compound  symmetry  system  theory  remark  result  observed
ZrTiTe4  P2/m  -  r2SCAN+rVV10  -  length of lattice vector a 6.643 Å; unit-cell edge length b 3.891 Å; c lattice constant 6.750 Å  c = 6.55 Å (X-ray diffraction, on the paper's own axes)
ZrTaCSn(10-10) surface  P-3m1  slab thickness = 11.4 Å  HSE12s  -  calculated band gap 0.00 eV  -
Sn<sub>2</sub>Ge<sub>5</sub>  P-1  Sb on the Ge site (site 2 of 5), 1 out of 20  r2SCAN  -  average DOS within approximately ±0.4 eV of the Fermi level 0.161 states/eV per atom  -
U<sub>4</sub>Re<sub>7</sub>Si<sub>6</sub>  Im-3m  Zn on the Si site, 1 out of 12  r2SCAN  -  average DOS within approximately ±0.4 eV of the Fermi level 0.826 states/eV per atom  -
Mg<sub>2</sub>YPd  Cmcm  -  PET-OMat-S (machine-learned potential)  without LO-TO splitting  top zone-centre optical mode 248 cm^-1  -
Rb2CaZnF6  Fm-3m  S substituting for F, 1 in 24  PBEsol  -  total magnetization of the cell 1 Bohr magnetons; maximum spin magnetic moment on a single atom 0.534 Bohr magnetons  -
AgNCO  P2<sub>1</sub>/m  ultrathin sheet, layer number N = 1  GAM  -  conduction band minimum below the vacuum level 4.19 eV  -
TlIn<sub>4</sub>I<sub>5</sub>  Immm  neutral missing I atom (site 1 of 3), supercell size: 30 atoms  vdW-DF-C09  -  total magnetization of the cell 0.956 Bohr magnetons; maximum spin magnetic moment on a single atom 0.120 Bohr magnetons  -
MgNiO3  Pnma  (100) surface, 7.7 Å film  PBEsol  -  average DOS within approximately ±0.2 eV of the Fermi level 0.528 states/eV per atom  -
triclinic BiTaO<sub>4</sub>  -  Co on the Ta site (site 1 of 2), 1 out of 4  HSE06  -  calculated widest DOS gap near the Fermi level E<sub>F</sub> 1.267 eV; calculated HOMO-LUMO energy gap ΔE<sub>HL</sub> 1.267 eV; total magnetization of the cell 2 Bohr magnetons; maximum spin magnetic moment on a single atom 0.974 Bohr magnetons  undoped BiTaO4 (P-1): band gap 3.06 eV (powder, UV-vis diffuse reflectance)
YIr2GaSi  P4/nmm  (100) surface, 4.1 Å film  r2SCAN  -  work function Φ 4.22 eV  -
TaMoSe<sub>4</sub>  Cm  ultrathin sheet, layer number N = 1  SevenNet-l3i5 (machine-learned potential)  doubtful: it includes the strain energy of another functional's geometry  ΔE<sub>f</sub> -0.76 eV per atom  -